{"compound": "sarcopside-type Ni3P2O8", "method": "DFT-r2SCAN", "net magnetic moment [μB/atom]": 0.46}
{"compound": "NiCo", "space_group": "Fd-3m, cubic", "method": "DFT (LDA)", "net magnetic moment [μB/atom]": 1.12, "measured": "NiCo (alloy, Fm-3m): saturation moment per atom = 1.235 μB (magnetic induction)"}
{"compound": "Sn2Fe", "space_group": "Fmmm, orthorhombic", "system": "ε_[001] = -2%, uniaxial", "method": "DFT-PBE", "net magnetic moment [μB/atom]": 0.00}
{"compound": "TiMnO2Br2", "space_group": "Pmm2, orthorhombic", "system": "under biaxial strain of +2% in the (001) plane", "method": "rev-vdW-DF2", "net magnetic moment [μB/atom]": 0.83}
{"compound": "cubic perovskite RuBaO3", "method": "DFT-r2SCAN", "remark": "doubtful", "net magnetic moment [μB/atom]": 0.45, "measured": "saturation moment per atom = 0.16 μB (3C cubic perovskite)"}
{"compound": "α′-FeCo", "system": "ε_[001] = +0.8%, uniaxial", "method": "DFT-PBE", "net magnetic moment [μB/atom]": 2.27, "measured": "unstrained Fe0.5Co0.5 (Pm-3m): saturation moment per atom = 2.42 μB (magnetization)"}
{"compound": "PtCo3Fe4", "space_group": "P4/mmm, tetragonal", "method": "DFT-PBE", "net magnetic moment [μB/atom]": 2.14}
{"compound": "BiTi4NaO8", "space_group": "R3m, rhombohedral", "method": "LAK", "net magnetic moment [μB/atom]": 0.15}
{"compound": "VZrSr2O6", "space_group": "P4/mmm, tetragonal", "system": "(001) biaxial strain, ε∥ = +4.5%, ε⊥ = 0", "method": "DFT-PBE", "net magnetic moment [μB/atom]": 0.10}
{"compound": "VTe2", "system": "2D slab", "method": "DFT-PBEsol", "net magnetic moment [μB/atom]": 0.23}
{"compound": "Zr3Mn3Bi2", "space_group": "R32", "system": "on the lattice of Zr3Mo3Bi2", "method": "DFT-r2SCAN", "net magnetic moment [μB/atom]": 0.95}
{"compound": "Mn2HgS3", "space_group": "Imm2", "system": "spins ferromagnetic", "method": "DFT (LDA)", "net magnetic moment [μB/atom]": 1.66}
{"compound": "GeFe2O4", "space_group": "I-42m", "method": "DFT-PBE", "remark": "not the ground state", "net magnetic moment [μB/atom]": 1.14}
{"compound": "AlAu2CrV8", "space_group": "Pmmm, orthorhombic", "method": "DFT-PBE", "net magnetic moment [μB/atom]": 0.00}
{"compound": "Al4ZnNiMn2", "space_group": "Pmmm, orthorhombic", "method": "DFT-PBEsol", "net magnetic moment [μB/atom]": 0.55}
{"compound": "FeAs", "space_group": "P63/mmc, hexagonal", "method": "rSCAN", "net magnetic moment [μB/atom]": 0.80}
{"compound": "Cu2CeGe2", "space_group": "I4/mmm, tetragonal", "system": "under biaxial strain of +1.5% in the (001) plane", "method": "DFT-PBE", "net magnetic moment [μB/atom]": 0.12}
{"compound": "La3CoPbO8", "space_group": "Cmcm", "method": "DFT-r2SCAN", "net magnetic moment [μB/atom]": 0.00}
{"compound": "V5Si3", "space_group": "P63/mcm, hexagonal", "method": "DFT-PBE", "remark": "doubtful", "net magnetic moment [μB/atom]": 0.00}
{"compound": "CoBrCl", "system": "2D slab, isotropic in-plane strain of +0.5%", "method": "PW91", "net magnetic moment [μB/atom]": 1.00}
{"compound": "Fe3Si", "space_group": "Fm-3m, cubic", "method": "DFT-PBEsol", "net magnetic moment [μB/atom]": 1.19, "measured": "saturation moment per atom = 1.2 μB (saturation magnetization)"}
{"compound": "Ni3Pd2PtCo2", "space_group": "Pmm2, orthorhombic", "system": "under +3% shear between [001] and [100]", "method": "DFT-PBEsol", "net magnetic moment [μB/atom]": 0.88}
{"compound": "L12 Ni3Co", "space_group": "Pm-3m, cubic", "method": "DFT-PBEsol", "net magnetic moment [μB/atom]": 0.90, "measured": "Co0.25Ni0.75 (alloy, fcc, Fm-3m): saturation moment per atom = 0.876 μB (298 K)"}
{"compound": "Sn2Fe3Mn3", "space_group": "P-6m2, hexagonal", "method": "DFT-PBE", "net magnetic moment [μB/atom]": 1.38}
{"compound": "MoMnO4", "space_group": "Cmmm", "method": "DFT-PBEsol", "net magnetic moment [μB/atom]": 0.40}
{"compound": "NiPS3", "space_group": "C2/m, monoclinic", "system": "under +1.8% shear between [010] and [001]", "method": "rev-vdW-DF2", "net magnetic moment [μB/atom]": 0.00}
{"compound": "CrMo3N4", "space_group": "C2/m, monoclinic", "system": "at a pressure of 5 GPa", "method": "DFT-PBEsol", "net magnetic moment [μB/atom]": 0.00}
{"compound": "PtMnRbF5", "space_group": "Imma, orthorhombic", "method": "PBE+U", "net magnetic moment [μB/atom]": 0.00}
{"compound": "Mn2RbF6", "space_group": "Imma, orthorhombic", "method": "DFT-r2SCAN", "net magnetic moment [μB/atom]": 1.00}
{"compound": "K3CrF6", "space_group": "Fm-3m", "method": "DFT (LDA)", "net magnetic moment [μB/atom]": 0.30}
{"compound": "high-temperature tetragonal NiLa2O4", "method": "SCAN", "net magnetic moment [μB/atom]": 0.16}
{"compound": "Co2SrP2", "space_group": "I4/mmm, tetragonal", "method": "DFT-PBEsol", "net magnetic moment [μB/atom]": 0.13}